BiGeTe3 in P-31m, #162 by HSEsol → volume 33.4 Å³ per atom
Hf4Sn2CN in P-3m1, #164 by r2SCAN → volume 16.9 Å³ per atom
Sc3N2 in R-3m by r2SCAN → volume 14.2 Å³ per atom
Ca7ScF16 in Fm-3m, #225 by PBE0 → volume 13.4 Å³ per atom
ThAl3 in P63/mmc by r2SCAN → volume 21.2 Å³ per atom
bytízite (Cu3SbSe3) by r2SCAN → volume 20.7 Å³ per atom; vs expt.: volume 20.70 Å³/atom (diffraction)
Sr6YGa(BO3)6 in R-3, #148 by r2SCANh → volume 12.2 Å³ per atom
Sr8HgBi5 in I-4 by LDA → volume 34.6 Å³ per atom
orthorhombic PdS2 by r2SCAN+rVV10 → volume 19.1 Å³ per atom; vs expt.: volume 18.99 Å³/atom (diffraction)
Fe6Co in R-3m by r2SCAN → volume 11.5 Å³ per atom
Cu in Pm-3m, #221, nonmagnetic calculation by r2SCAN → volume 11.7 Å³ per atom; vs expt.: Cu (Fm-3m): volume 11.58 Å³/atom (diffraction)
Au2CdBi in P-6m2 by r2SCAN → volume 23.6 Å³ per atom
Ba4Sn4O11 in Amm2, #38 by r2SCAN → volume 15.2 Å³ per atom
Cs4PbCl6 in R-3c, #167 by r2SCAN+rVV10 → volume 37.0 Å³ per atom
Sc5Co4Ag in P4/mmm, #123 by r2SCAN+rVV10 → volume 16.2 Å³ per atom
Bi3SbS6 in P21/m by HSE06 → volume 26.0 Å³ per atom